DFT results

We ran SevenNet-l3i5 (machine-learned potential) on a neutral Ti-on-Sr antisite in tetragonal SrTiO3 [I4/mcm] (40-atom cell, from the pure elements) and found that its formation energy is 3.61 eV. When the (110) surface of NiIn4 [Ccce] (8.2 Å film) is calculated with PBEsol, the mean distance to the nearest neighbour is 2.508 Å, the distance between the film's outermost nuclei is 6.189 Å and the shortest distance between two atoms is 2.479 Å. When the (0001) surface of NbC [P63/mmc] (6.7 Å film) is calculated with MACE-MPA-0 (machine-learned potential), the surface energy is 2.09 J/m2. Experiment gives NbC (Fm-3m) a mean surface energy of 2.35 J/m². When B20 NiSi [#198] is calculated with WC, the density of states within about 0.2 eV of the Fermi level is 0.342 states/eV per atom. When Zr4InGa [#187] is calculated with r2SCAN, the density of states within about 0.4 eV of the Fermi level is 0.878 states/eV per atom. We ran HSE06@PBE on the (11-20) surface of In2AlP2As [P3m1] (6.2 Å film) and found that its ionization potential is 5.74 eV. We ran PBEsol on orthorhombic tridymite (SiO2) [#20] and found that its formation energy is -2.88 eV/atom. In experiments on SiO2 (amorphous), the formation enthalpy is -903.49 kJ/mol (298.15 K). We ran HSE06@PBE on the (001) surface of rock-salt NaF [Fm-3m] (9.0 Å film) and found that its electron affinity is 0.82 eV. When a neutral tin antisite on the sulfur site (next to 1 Sn) in SrSnS3 [#62] (cell size N_atoms = 40) is calculated with PBE, the calculated gap between filled and empty levels is 0.122 eV. We ran PBEsol on HfZrO4 [P21/c] (remark: doubtful: it includes the strain energy of another functional's geometry) and found that its formation energy is -3.51 eV/atom. We ran PBE on LaMnSi [#129] and found that its density of states within about 0.4 eV of the Fermi level is 0.839 states/eV per atom, its spin polarisation near the Fermi level is -47.18 % and its largest spin moment on one atom is 1.831 μB. In the lab, it shows an ordered moment of 3.27 μB (for Mn, at 1.4 K, by neutron diffraction, on a polycrystal). We ran HSE06 on RbNiCl3 [#194] and found that its magnetic moment is 0.40 μB/atom. We ran PBE on Sc2PdCdZn2 [#38] (remark: doubtful: it includes the strain energy of another functional's geometry) and found that its formation energy is -0.41 eV/atom. When Ti substituting for Sb (site 2 of 3) in BiSb3Te6 [Cm] (1 in 9) is calculated with PBE+D3(BJ), the calculated gap between filled and empty levels is 0.000 eV. When the (100) surface plane of Zr2N [#136] (thickness t = 10.7 Å) is calculated with PBE (remark: doubtful: it includes the strain energy of another functional's geometry), the surface energy is 2.41 J/m2. We ran r2SCAN on Al2Au [#140] and found that its density of states within about 0.4 eV of the Fermi level is 0.320 states/eV per atom.